Calculated properties

| Compound | Space group | System | experiment | Method | Volume [Å³/atom] |
|---|---|---|---|---|---|
| TiCoSi4 | Amm2, No. 38 | - | - | PET-OMat-S (machine-learned potential) | 13.2 |
| InGaZnO4 | R3m, No. 160 | biaxially strained by +1.6% in the (0001) plane | - | vdW-DF-cx | 12.2 |
| ZrSiC2 | P3m1, No. 156 | - | - | DFT (PBEsol) | 13.1 |
| rock-salt ZnO | - | - | ZnO (P63mc): volume = 11.90 Å³/atom (293 K, diffraction) | r2SCAN meta-GGA | 9.8 |